compound & symmetry & experiment & theory & calculated band gap Eg [eV] \\
\hline
rhombohedral Rb₂YBiS₄ & #166 & - & r²SCAN+rVV10 & 1.89 \\
baddeleyite-type TiO₂ & #14 & TiO2 (anatase, I41/amd): band gap = 3.2 eV & r2SCAN & 2.70 \\
triclinic K₂CS₃·2H₂O & #1 & - & GW (G₀W₀@HSE06) & 4.46 \\
LaPtSb & P63mc & - & HSE06 & 0.00 \\
rhombohedral RbHSO₃ & #160 & - & HSE06 & 7.67 \\
CdV2O4 & I41/a & - & HSE06 & 2.80 \\
GdNiAs & F-43m & - & r2SCAN & 0.66 \\
cubic Mg₂C & #225 & - & DD-r²SCANH & 1.71 \\
monoclinic LiAuS₂ & #12 & - & HSE06+D3 & 1.35 \\
triclinic LiAgSe & #1 & - & HSE06 & 1.46 \\
orthorhombic LiAlS₂ & #33 & - & DD-r²SCANH & 6.33 \\
Cs2SnGeBr6 & Cm & Cs2SnGeBr6 (alloy, Pm-3m): band gap = 1.9 eV (diffuse reflectance) & HSE06 & 0.90 \\